Simulation summary

1. OsRu3GeSn3 [P1]: GGA-PBE energy of formation 0.19 eV per atom
2. dimanganese phosphide [P-62m]: PET-OMat-S (machine-learned potential) volume 11.6 Å³ per atom [experimental value: volume 12.26 Å³/atom (diffraction)]
3. ordered K0.8Na0.2Cl [I4/m]: GGA-PBEsol lattice constant a 9.631 Å, lattice constant c 6.135 Å, density 2.081 g/cm³, mean distance to the nearest neighbour 2.951 Å, shortest distance between two atoms 2.879 Å
4. ordered Sn0.4Si0.1Ge0.5 [R3m], N dopant on a Ge site (next to 3 Ge and 1 Sn), 6.67% N-doped: r²SCAN density of states within about 0.4 eV of the Fermi level 0.166 states/eV per atom
5. magnesium plumbide [P-3m1], neutral Mg-on-Pb antisite, 27 atoms/cell: LAK density of states within about 0.4 eV of the Fermi level 0.382 states/eV per atom
6. alpha-tin(II) selenide: PET-OMat-S (machine-learned potential) (remark: doubtful: it includes the strain energy of another functional's geometry) energy of formation -0.44 eV per atom [experimental value: formation enthalpy -88.7 kJ/mol, or -0.46 eV/atom (298.15 K)]
7. Ge3C [R3m]: GGA-PBE lattice constant a 3.664 Å, lattice constant c 18.45 Å
8. zinc silicon nitride [R3m]: GGA-PBEsol lattice constant a 3.059 Å, lattice constant c 15.49 Å
9. copper tantalum selenide [P-43m]: DFT-LDA (remark: doubtful: it includes the strain energy of another functional's geometry) energy of formation -0.35 eV per atom
10. full-Heusler Co2MnGe, vanadium dopant on a Mn site, 25% V-doped: optB86b-vdW density of states within about 0.4 eV of the Fermi level 0.526 states/eV per atom, spin polarisation near the Fermi level 40.62 %, net spin moment of the cell 18.09 μB, largest spin moment on one atom 3.078 μB
11. α-lead monoxide, two-dimensional crystal, 3-layer slab: GGA-PBEsol ionization potential 4.09 eV
12. CuAl [R-3m], (10-11) facet, 7.2 Å thick film: r²SCAN (remark: doubtful) density of states within about 0.2 eV of the Fermi level 0.322 states/eV per atom